TiGeN2O (space group Cc, #9), (010) surface, d_slab = 6.0 Å
functional: GGA-PBEsol
calculated band gap: 1.96 eV

ZnCdMg2S3Te (space group Pm, #6)
functional: GGA-PBEsol
calculated band gap: 1.47 eV

RhCoMo6 (space group Pm-3, #200)
functional: HSE12s
calculated band gap: 0.00 eV

ZrRhZnIn (space group F-43m)
functional: r²SCAN
calculated band gap: 0.00 eV

MnMo5Nb6 (space group Immm, #71), (001) surface, d_slab = 13.4 Å
functional: HSE
calculated band gap: 0.00 eV

Cd3S2Te (space group P3m1, #156), (11-20) surface, d_slab = 10.7 Å
functional: r²SCAN
calculated band gap: 1.55 eV

SnSc2N (space group R-3m, #166), (11-20) surface, d_slab = 6.5 Å
functional: HSE
calculated band gap: 0.00 eV

Nb2TiVS5O3 (space group Cm)
functional: optB86b-vdW+U
calculated band gap: 0.00 eV

Hf5Pd3 (space group P4/mmm), (110) surface, 6.9 Å film
functional: HSE
calculated band gap: 0.00 eV

BaCuSi (space group P213), (001) surface, 6.5 Å film
functional: r²SCAN
calculated band gap: 0.00 eV

Pb3Au (space group I-42m, #121), (101) surface, d_slab = 8.0 Å
functional: HSE
calculated band gap: 0.00 eV
measured: bulk Pb3Au (I-42m): band gap 0 eV (a metal, no gap)

Sc5ZrRh6 (space group Cmmm)
functional: HSE
calculated band gap: 0.00 eV

AuCsC2 (space group P4/mmm, #123), (110) surface, d_slab = 10.0 Å
functional: HSEsol
calculated band gap: 2.71 eV

YSiTe3 (space group P-31m, #162), two-dimensional crystal, layer number N = 1
functional: HSE06+D3
calculated band gap: 1.65 eV

IrRh4Al5 (space group P4/mmm), (101) surface, 11.7 Å film
functional: HSE
calculated band gap: 0.00 eV

SnO2 (space group Pnma, #62), (001) surface, d_slab = 11.3 Å
functional: HISS
calculated band gap: 3.99 eV
measured: bulk SnO2 (rutile, P42/mnm): band gap 3.54 eV (298 K, direct)

ZnAu3Y4 (space group P4/mmm, #123)
functional: HSE
calculated band gap: 0.00 eV

Au2Ba3Ge4 (space group C2/m, #12), (110) surface, d_slab = 8.3 Å
functional: TM
calculated band gap: 0.00 eV

SrNi2F6 (space group C2/m)
functional: DD-RSH-CAM
calculated band gap: 11.03 eV

Hf2ZrIn3, (010) film, about 13 Å thick ({110} on the underlying tetragonal axes), with Sn for the outermost In
functional: HSEsol+SOC
calculated band gap: 0.00 eV

PtSn2S6 (space group C2/m, #12)
functional: HSE06@PBE
calculated band gap: 1.97 eV

UAs (space group Pm-3m)
functional: HSE
calculated band gap: 0.00 eV
measured: UAs (Fm-3m): band gap 0 eV (a metal, no gap)

Cs2K2ZnBi2 (space group R-3m)
functional: HSE
calculated band gap: 0.94 eV

NiCoRu2Sr4Si4 (space group I-42m, #121)
functional: HSE12s
calculated band gap: 0.00 eV